Computed values

GGA-PBEsol run on ordered CsCl0.5Br0.5 (No. 225) finished: energy of formation = -1.9 eV per atom
MACE-MPA-0 (machine-learned potential) run on As1 Cd2 In1 O2 (No. 139) finished: energy of formation = -0.7 eV per atom
DFT-LDA run on Pb2ZrTiO6 (P4mm) (remark: doubtful: it includes the strain energy of another functional's geometry) finished: energy of formation = -2.8 eV per atom
r²SCAN+D3(BJ) run on cubic dicalcium silicide finished: energy of formation = -0.5 eV per atom [lab value: Ca2Si (Pnma): formation enthalpy = -168 kJ/mol (powder, 298 K, Knudsen effusion mass spectrometry and microbalance)]
AM05 run on ThBiTe (P4/nmm) finished: energy of formation = -0.9 eV per atom
GGA-PBE run on SrCaHf2O6 (P4/mmm) (remark: doubtful: it includes the strain energy of another functional's geometry) finished: energy of formation = -3.2 eV per atom
LAK run on ordered Ge0.5Si0.5O2 (No. 143), P3 ordering, 50% unlike pairs (remark: doubtful: it includes the strain energy of another functional's geometry) finished: energy of formation = -2.4 eV per atom
LAK run on Ge5SiN8 (I-4) (remark: doubtful: it includes the strain energy of another functional's geometry) finished: energy of formation = -0.3 eV per atom